| Formula | Symmetry | System | Method | Volume [Å³ per atom] | measured |
|---|---|---|---|---|---|
| Sc₂C | P3̄m1, #164 | pressure: 4 GPa | GGA-PBEsol | 16.7 | - |
| TiRh | P4/mmm | -2% biaxial strain in the (001) plane | r²SCAN | 14.5 | unstrained TiRh (P4/mmm): volume = 14.95 Å³/atom (diffraction) |